Computed values

- diaspore (aluminum oxyhydroxide) in Pnma: GGA-PBE calculated energy band gap 5.5 eV
- Cr1 O6 Sb3 in R3c: r²SCAN+U highest magnetic moment on any atom 2.41 μ_B, μ_0M_s 0.00 T, energetic preference for ferromagnetism over the lowest-lying alternative ordering -113 meV per magnetic atom
- K1 Pb2 in P6_3/mmc: GGA-PBE volume per atom 37 Å³/atom; vs experimental value: volume = 34.44 Å³/atom (diffraction)
- Li4NF in P4/nbm: HSE magnetization M 0.0 μ_B/atom